[GGA-PBEsol] Ni3Rh (P63/mmc), (0001) facet, 8.2 Å thick: net magnetic moment μ = 0.80 μB/atom
[r²SCAN] MnCuGa (P-6m2), (11-20) surface, 10.2 Å film: net magnetic moment μ = 1.23 μB/atom
[HSE12s] NiCu5 (P-3m1): net magnetic moment μ = 0.18 μB/atom
[rVV10+U] Cu2PrSi2 (I4/mmm), (100) facet, 4.0 Å thick: net magnetic moment μ = 0.42 μB/atom
[LDA] NiFeCaAs2 (I-4m2) (remark: not the ground state): net magnetic moment μ = 0.32 μB/atom; vs expt.: NiFeCaAs2 (alloy, I4/mmm): saturation moment per atom = 0.04 μB (1.8 K, SQUID magnetization isotherm)
[HSEsol] NiCo2, thin film exposing the (001) face, ≈10-Å-thick layer, film plane {100} in the underlying cubic frame, outermost Co exchanged for Ru: net magnetic moment μ = 1.62 μB/atom
[LDA] Al5IrFe4, thin film exposing the (110) face, slab thickness of about 8 Å: net magnetic moment μ = 0.53 μB/atom
[HSE] Pt2CoW (I4/mmm): net magnetic moment μ = 0.67 μB/atom
[r²SCAN] Au8Co (I4/mmm), (100) facet, 8.7 Å thick (remark: not the ground state): net magnetic moment μ = 0.24 μB/atom
[PBEsol+SOC] VFrTe2 (C2/c): net magnetic moment μ = 0.50 μB/atom
[GGA-PBEsol] Cu5Pt4Co (P-1), (001) facet, 11.3 Å thick: net magnetic moment μ = 0.27 μB/atom
[GGA-PBEsol] MnScGe (Pnma) (remark: not the ground state): net magnetic moment μ = 0.67 μB/atom
[LDA] Hf2CrMn3 (R-3m): net magnetic moment μ = 0.23 μB/atom
[GGA-PBEsol] CuNi2 (I41/amd), (001) facet, 20.9 Å thick: net magnetic moment μ = 0.33 μB/atom
[GGA-PBEsol] NiSbO2 (C2221), (001) facet, 9.8 Å thick: net magnetic moment μ = 0.25 μB/atom
[HSE] Ni2Co3Fe (P3m1), (11-20) facet, 6.1 Å thick: net magnetic moment μ = 1.74 μB/atom
[r²SCAN] Cu8Ti3 (C2/m): net magnetic moment μ = 0.12 μB/atom
[rev-vdW-DF2] chromium(III) oxychloride (Pmmn), 2D sheet, 1-layer slab: net magnetic moment μ = 1.00 μB/atom
[PBEsol+SOC] CeSbTe (P4/nmm): net magnetic moment μ = 0.16 μB/atom
[r²SCAN] OsK2CsO4 (I-4m2), (100) facet, 12.8 Å thick: net magnetic moment μ = 0.12 μB/atom
[r²SCAN] ZrMn2Ge2 (I4/mmm): net magnetic moment μ = 0.98 μB/atom
[SOGGA] TiMnAl2 (P4/mmm), (110) surface, 7.8 Å film: net magnetic moment μ = 0.73 μB/atom
[BEEF-vdW] Ti5Co3Al2 (P4/mmm) (remark: doubtful): net magnetic moment μ = 0.07 μB/atom
[GGA-PBEsol] MnTi4Te4 (I4/m): net magnetic moment μ = 0.18 μB/atom